Simulation summary

ordered In0.25Ga0.5Al0.25P (I-42m, no. 121) | OFR2 | calculated band gap: 1.63 eV
TlCdRhCl6 (P312), -1% biaxial strain in the (10-10) plane | LDA | calculated band gap: 1.48 eV
CaHg3F8 (Pm-3m) | LDA | calculated band gap: 1.95 eV
lithium magnesium titanium selenide Li2MgTiSe4 (P2/m, no. 10) | SCAN0 | calculated band gap: 1.63 eV
yttrium lutetium mercury oxide YLuHgO2 (I4mm, no. 107), on the lattice of YLuAgO2 | HSE06 | calculated band gap: 0.00 eV
HgB2C8As8 (P-3m1) | rev-vdW-DF2 | calculated band gap: 0.21 eV
Mg3CdTe4 (P-43m), -1% uniaxial strain along [111] | HSE06 | calculated band gap: 2.66 eV [expt.: Mg3CdTe4 (alloy, F-43m): band gap = 2.8 eV (film)]
ordered Mg0.5Cd0.5GeBi2 (I-4, no. 82) | TM | calculated band gap: 0.00 eV
ordered Mg0.5Cd0.25Zn0.25Te (P-4m2, no. 115), +1% biaxial strain in the (110) plane | HSE06 | calculated band gap: 2.32 eV
ordered LiMg0.5Hg0.5As (P-4m2, no. 115) | SCAN | calculated band gap: 0.34 eV
hcp argon (P6_3/mmc, no. 194), at 8 GPa | PBE0-1/3 | calculated band gap: 12.83 eV [expt.: Ar (solid) at ambient pressure: band gap = 14.2 eV (direct)]
cesium yttrium tin chloride CsYSnCl6 (P312, no. 149), -0.75% biaxial strain in the (0001) plane | PBEsol | calculated band gap: 3.87 eV
Ti-Ta-Hf-Al compound TiTaHfAl5 (P4/mmm, no. 123) | r2SCAN+rVV10 | calculated band gap: 0.00 eV
ordered Na0.5Li1.5BeTe2 (Cm, no. 8) | HISS | calculated band gap: 3.03 eV
Bi3AsSe3Te3 (R3m, no. 160), on the lattice of Bi3SbSe3Te3 | vdW-DF-cx | calculated band gap: 0.45 eV
hexagonal close-packed nickel, +3% shear strain between [1-100] and [11-20] | HSE12 | calculated band gap: 0.00 eV [expt.: unstrained Ni (phase not stated): band gap = 0 eV (a metal, no gap)]
Ta-Cu compound TaCu (Pnma, no. 62), on the lattice of TaIr | PBEsol | calculated band gap: 0.00 eV
ordered AlSeBr0.25Cl0.25I0.5 (P1, no. 1), on the lattice of Al4Te4BrClI2 | evGW0@PBEsol | calculated band gap: 3.86 eV
Ti2Pt2Ag2InAl (P-4m2) | HSE06 | calculated band gap: 0.00 eV
KNaLiAsS4 (I-4) | r2SCANh | calculated band gap: 3.16 eV
RbBiSTe (R3m) | DD-RSH-CAM | calculated band gap: 2.01 eV
hafnium tungsten silicide HfWSi (Pnma, no. 62) | HSE06 | calculated band gap: 0.00 eV
1T-platinum disulphide, -3% biaxial strain in the (10-10) plane | r2SCAN+D3(BJ) | calculated band gap: 0.47 eV [expt.: unstrained PtS2 (P-3m1): band gap = 0.95 eV]
AlVO4 (P2/c) | PBEsol+DMFT | calculated band gap: 2.16 eV